Computed values

| Formula | Space group | Case | Theory | Remark | Result | experiment |
|---|---|---|---|---|---|---|
| BaLaSi2 | Cmcm | - | r2SCAN meta-GGA | - | rigidity modulus 33 GPa; tensile modulus 79 GPa | - |
| Ag2TiO3 | C2/c | (11-1) surface | r2SCAN meta-GGA | - | surface energy σ 0.68 J m-2 | - |
| Ga2AlAsTe2Se | Cm, monoclinic | - | r²SCAN+rVV10 | - | magnetization M 0.00 Bohr magnetons per atom | - |
| YHf2In4 | I4/mmm, tetragonal | - | r²SCAN+rVV10 | the magnetic order is undecided | magnetization M 0.06 Bohr magnetons per atom | - |
| LiCuSe2 | P21/c, monoclinic | - | r²SCAN+rVV10 | - | calculated E_gap 0.61 eV | - |
| BiSnTe3 | P-31m, trigonal | - | r²SCAN+rVV10 | - | volume 36.3 Å3/atom | - |
| monoclinic barium bismuthate | C2/m, monoclinic | - | HSE06 with spin-orbit coupling | - | offset of the lowest direct bandgap above the fundamental bandgap (HSE06 hybrid functional with spin–orbit interaction) 1.12 eV; HSE06 energy gap without minus with spin-orbit interaction 0.09 eV | - |
| HoGeSi | Cmcm, orthorhombic | - | DFT-LDA | - | rigidity modulus 58 GPa; tensile modulus 143 GPa | - |
| CaGeF6 | Fm-3m | (100) surface | r²SCAN+rVV10 | - | depth of the conduction band minimum below the vacuum level in semilocal DFT 2.82 eV; ionisation energy I at the semilocal level 10.15 eV | - |
| spinel tricobalt tetrasulfide | - | - | r2SCAN meta-GGA | - | volume 15.1 Å3/atom | volume 14.84 Å³/atom (diffraction) |
| (213) chalcopyrite zinc tin arsenide surface | - | - | r2SCAN meta-GGA | may be polar | surface energy σ 0.81 J m-2 | - |
| Tm5Ir4Ge10 | P4/mbm, tetragonal | - | r2SCAN meta-GGA | - | formation energy -0.83 eV/atom | - |